First-principles data

Calculations on InAg [No. 123] (started as P4/mmm) with PET-OMat-S (machine-learned potential) yield a formation energy per atom of 0.00 eV/atom.
With MACE-MPA-0 (machine-learned potential), we obtain for AlGaIn2Sb4 [No. 8] (+3% biaxial strain in the (001) plane) a total energy per atom referenced to zero strain of 12.23 meV per atom and an avg. in-plane stress (+ = tension) of 1.947 GPa.
Calculations on spinel Co3S4 with GGA-PBEsol (remark: doubtful) yield a lowest Γ-point phonon frequency excluding acoustic modes (imaginary reported as negative) of 47.83 cm⁻¹.
With GGA-PBEsol, we obtain for NbTaO5 [No. 8] (+6.75% shear strain between [100] and [010]) a total energy per atom referenced to zero strain of 3.708 meV per atom and a shear stress τ of 1.283 GPa.
With GGA-PBEsol, we obtain for In2Ag2SeTe3 [No. 5] (+2.4% biaxial strain in the (001) plane) a longest center-to-vertex distance in the Te coordination polyhedron of 2.816 Å and a strain component in the direction normal to (001) of -2.965 %.
With EAM (force field), we obtain for Mo4TaTi [No. 38] a lowest Γ-point phonon frequency excluding acoustic modes (imaginary reported as negative) of 109.0 cm⁻¹.
Calculations on VLuS4 [No. 141] (-3% uniaxial strain along [110], other dimensions held) with r²SCAN yield a calculated min. direct gap of 0.858 eV.
With GGA-PBEsol, we obtain for a sheet of GaS (-1.5% uniaxial strain in its plane, at right angles to a shortest lattice vector) a z_max − z_min of the atomic positions of 4.633 Å, a longest center-to-vertex distance in the Ga coordination polyhedron of 2.434 Å and a lateral strain ε_lat (in-plane) of 0.416 %.
With PET-OMAD-S (machine-learned potential), we obtain for AlB5P6 [No. 189] (remark: doubtful: it includes the strain energy of another functional's geometry) a formation energy per atom of 0.14 eV/atom.
Calculations on Ni2Pd5Co3 [No. 156] (at 2.5 GPa) with GGA-PBE yield an a-axis length of 2.674 Å, a c-axis lattice parameter of 21.27 Å, a volumetric mass density of 10.41 g cm⁻³, a mean nearest-neighbour (NN) spacing of 2.546 Å, a smallest first-neighbour distance of palladium of 2.593 Å and a longest center-to-vertex distance in the Pd coordination polyhedron of 2.839 Å.
Experiment gives GaTlTe2 (I4/mcm) a band gap of 0.84 eV (thermal gap from electrical transport). With GGA-PBE, we obtain for GaTlTe2 [No. 123] a calculated electronic band gap of 0.00 eV.
With r²SCAN, we obtain for Hg2Mg4SeSTe4 [No. 5] a hole conductivity effective mass (directional harmonic mean) of 0.357 m_e.
With LDA, we obtain for ZnCd2MgO4 [No. 160] a volume of 13.6 Å³ per atom.
With PET-OMat-S (machine-learned potential), we obtain for SnSiC2 [No. 156] (P3m1 order with 12% unlike pairs) a volume of 13.4 Å³ per atom.
With GGA-PBEsol, we obtain for Ga [No. 64] (+2.4% uniaxial strain along [010], other dimensions held) a mean nearest-neighbour (NN) spacing of 2.530 Å, a smallest first-neighbour distance of gallium of 2.530 Å and a longest center-to-vertex distance in the Ga coordination polyhedron of 2.787 Å.
With GGA-PBEsol, we obtain for a nanosheet of PtSnS4 (+1% uniaxial strain along a shortest lattice vector) a hole conductivity effective mass (directional harmonic mean) of 0.470 m_e, a total energy per atom referenced to zero strain of 0.881 meV per atom and a uniaxial membrane stress (negative in compression) of 0.823 N/m.
Calculations on Ni2Pt2GeSi3 [Pm] with RPBE yield a volume of 14.6 Å³ per atom.
Calculations on NbBa2InO6 [No. 123] (at 4.5 GPa) with MACE-MPA-0 (machine-learned potential) yield a volume of 14.6 Å³ per atom.
With LAK, we obtain for ScBiO3 [No. 99] a calculated electronic band gap of 1.84 eV.
With MACE-MPA-0 (machine-learned potential), we obtain for Nb2C [No. 62] (+1.6% uniaxial strain along [010]) a volume of 14.1 Å³ per atom.
With WC, we obtain for B2 VRu [Pm-3m] (+2% biaxial strain in the (001) plane) a near-Fermi-level density of states (DOS, window half-width ≈ 0.2 eV) of 1.538 states/eV per atom and an avg. Fermi velocity v_F of 3.064 10⁵ m/s.
Calculations on PdCo3 [No. 44] with r²SCAN (remark: doubtful: it includes the strain energy of another functional's geometry) yield a formation energy per atom of 0.07 eV/atom.
Calculations on Ni3PtSiGe3 [No. 6] (-0.8% uniaxial strain along [001]) with GGA-PBE yield a near-Fermi-level density of states (DOS, window half-width ≈ 0.2 eV) of 0.326 states/eV per atom, a total energy per atom referenced to zero strain of 0.381 meV per atom and a σ (uniaxial, tension positive) of -1.036 GPa.
With GGA-PBEsol, we obtain for Ga4PAs2Sb [No. 6] an a-axis length of 7.009 Å, a b-axis length of 4.043 Å, a c-axis lattice parameter of 7.016 Å, a volumetric mass density of 5.151 g cm⁻³, a mean nearest-neighbour (NN) spacing of 2.434 Å and an angle between the a and c axes of the conventional cell of 109.5 °.